DFT results

With PBE, we obtain for MnRuAs (P-62m) a magnetic moment per atom of 1.33 μ_B/atom. As measured, MnRuAs (P-62m) has a saturation moment per atom of 1.3 μB (Fe2P type).

With PET-OMAD-S (machine-learned potential), we obtain for willemite-II silicon nitride (I4̄3d, no. 220) a volume per atom of 9.6 Å^3/atom. Measurements on Si3N4 (P63/m) find a volume of 10.42 Å³/atom (diffraction).

Calculations on Si₃C₂Ge (Cmc2₁, no. 36) with GFN1-xTB (tight binding) (remark: doubtful: it relaxed to a cell whose proportions differ from the given one's by over 8%) yield a volume per atom of 15.5 Å^3/atom.

With PBEsol, we obtain for a two-dimensional (2D) nanosheet of GeSc₂SeTe₃ (remark: doubtful) a vacuum work function of 5.48 eV.

With PBE+D3, we obtain for Pb₄C₃Ge (Amm2, no. 38) (remark: doubtful: it includes the strain energy of another functional's geometry) a formation energy of 1.28 eV/atom.

With PBE, we obtain for LiMg₇ (P6̄m2, no. 187) a density of electronic states g(E) within roughly 0.2 eV on either side of the Fermi level of 0.367 states/eV per atom.

Calculations on RuCoSi₄ (P4/mmm, no. 123) with PBEsol yield a density of electronic states g(E) within roughly 0.2 eV on either side of the Fermi level of 0.442 states/eV per atom.

Calculations on Sc₄AlN₅ (C2/m, no. 12) (-1.5% biaxial strain in the (010) plane) with PBE (remark: doubtful: the gap is so narrow that the bands may be crossed or inverted) yield a computed direct gap Eg,dir of 1.283 eV.

Calculations on bismuth sodium titanate (R3, no. 146) (at 4 GPa) with LDA yield a volume per atom of 11.0 Å^3/atom.

With PBEsol, we obtain for Rb2AgInF6 (Fm-3m) (on the lattice of Cs2AgInF6) a mean distance to the closest neighbouring atom of 2.346 Å and a mean bond length between the Rb site and its 12 nearest neighbours of 3.190 Å.

With PBE+U, we obtain for Ba₃AgVO₆ (R3̄c, no. 167) a magnetic moment per atom of 0.00 μ_B/atom.

Calculations on a two-dimensional (2D) nanosheet of GaTeCl with PBEsol yield a formation energy of -0.70 eV/atom.

With GW (G₀W₀@PBE), we obtain for h-BN-type magnesia a computed energy band gap of 5.48 eV. In the lab, MgO (Fm-3m) shows a band gap of 7.8 eV (direct).

Calculations on Al₂NP (P4̄m2, no. 115) (+1.6% biaxial strain in the (110) plane) with PBE yield a computed energy band gap of 0.00 eV.

With r2SCAN, we obtain for Sn₂Ge₃Si₃ (Cm, no. 8) a volume per atom of 24.5 Å^3/atom.

Calculations on Li₂MgPb (Fm3̄m, no. 225) with rev-vdW-DF2 yield a density of electronic states g(E) within roughly 0.2 eV on either side of the Fermi level of 0.259 states/eV per atom and an average Fermi velocity of 8.515 10⁵ m/s.

Calculations on InGa3Sb4 (P3m1) with PBE yield a volume per atom of 31.6 Å^3/atom.

Calculations on ZrPtSiP (P4/nmm, no. 129) with PBE yield a computed energy band gap of 0.00 eV.

Calculations on CaCr₄O₇ (C2/c, no. 15) with PBE+U yield a magnetic moment per atom of 1.00 μ_B/atom.

Calculations on PbGeSTe (R3m, no. 160) with PBE yield a conduction-band effective mass of 0.15 m₀.

Calculations on AlB₄As₅ (Fmm2, no. 42) with GFN1-xTB (tight binding) yield a volume per atom of 15.9 Å^3/atom.

With PBE, we obtain for LaRh₂Ge₂ (I4/mmm, no. 139) a density of electronic states g(E) within roughly 0.2 eV on either side of the Fermi level of 0.538 states/eV per atom.

With PBE, we obtain for TaNBr (Cmmm, no. 65) a volume per atom of 17.5 Å^3/atom.

With LDA, we obtain for L10 NiPd (P4/mmm, no. 123) a density of electronic states g(E) within roughly 0.2 eV on either side of the Fermi level of 1.702 states/eV per atom, an average Fermi velocity of 2.777 10⁵ m/s, a spin polarisation in the vicinity of the Fermi level of -64.69 % and a max. atomic spin moment ms of 0.695 μ_B.

With r2SCAN+rVV10, we obtain for CaSe₂ (I4/mmm, no. 139) (+2% uniaxial strain along [001]) a computed direct gap Eg,dir of 0.824 eV.

Calculations on Na₃AlP₂ (C2/c, no. 15) (-4.5% biaxial strain in the (001) plane, other dimensions held) with GLLB-SC (remark: doubtful) yield a direction-averaged hole mass mh (harmonic mean) of 1.627 m₀.

Calculations on Li2TlAl (Fm-3m) with PBE yield a Hill-averaged Poisson ratio of 0.280.

With PBEsol, we obtain for LuYNi₄Si₄ (C2/m, no. 12) (+1.5% biaxial strain in the (001) plane, other dimensions held) a density of electronic states g(E) within roughly 0.2 eV on either side of the Fermi level of 0.622 states/eV per atom, an E_strained − E_unstrained of 6.844 meV atom⁻¹ and an average in-plane stress (tensile positive) of 5.047 GPa.

Calculations on AlB₃N₄ (P3m1, no. 156) (+1% biaxial strain in the (11-20) plane) with PBE yield a direction-averaged hole mass mh (harmonic mean) of 0.955 m₀, an E_strained − E_unstrained of 2.922 meV atom⁻¹ and an average in-plane stress (tensile positive) of 7.426 GPa.

Calculations on NbSiC₂ (P3m1, no. 156) (P3m1 order with 38% unlike pairs) with PBEsol yield a ρ of 4.956 g/cm3, a mean distance to the closest neighbouring atom of 1.958 Å, a unit-cell parameter a of 3.199 Å and a unit-cell parameter c of 21.94 Å.

With SevenNet-l3i5 (machine-learned potential), we obtain for GeSiO₄ (C2, no. 5) (+1.5% biaxial strain in the (001) plane) a volume per atom of 16.7 Å^3/atom.

With PBE, we obtain for CoCuAl₃ (I4mm, no. 107) (+2% biaxial strain in the (001) plane) a volume per atom of 13.4 Å^3/atom.